hexagonal-diamond germanium, -0.5% [11-20] uniaxial strain by GFN1-xTB (tight binding) => ΔE vs. the undeformed cell 0.205 meV/atom, axial stress under uniaxial loading (tensile positive) -0.471 GPa
tetragonal Pb2ZnTe3 (I4/mmm, No. 139) by MACE-MPA-0 (machine-learned potential) => E_f -0.29 eV/atom
tetragonal SrMg2 (I4/mmm, No. 139) by PET-OMAD-S (machine-learned potential) => V/N 30.8 Å3/atom; vs measured: SrMg2 (P63/mmc): volume = 31.40 Å³/atom (diffraction)
cubic W (tungsten) (Im-3m, No. 229) by rev-vdW-DF2 => bulk modulus B0 311 GPa; vs measured: bulk modulus = 311 GPa (bcc)
hexagonal Rb4CuPBr3 (P-6m2, No. 187) by RPBE => E_f -1.28 eV/atom
GaSr2VO6 (P4/mmm) by PBE => near-Fermi-level density of states (DOS, window half-width ≈ 0.2 eV) 0.094 states/eV per atom
rhombohedral FeCl2 (ferrous chloride) (R-3m, No. 166), (0001) plane strained biaxially by -0.75% by LDA (VWN) => total magnetic moment per atom 1.33 μ_B/atom; vs measured: unstrained FeCl2 (R-3m): saturation moment per atom = 1.467 μB (single crystal, in a saturating field, 4.2 K, saturation magnetisation above the metamagnetic transition)
NaOH (Pbcm), -0.75% biaxial strain in the (010) plane by mBJ => average electron effective mass 0.59 m0